compound & space group & functional & net spin moment [Bohr magnetons per atom] & experiment \\
\hline
hexagonal InSc$_3$ & P6$_3$/mmc & revPBE & 0.38 & net moment = 0.0338 μB/atom (extrapolated to 0 K, by magnetisation measurements) \\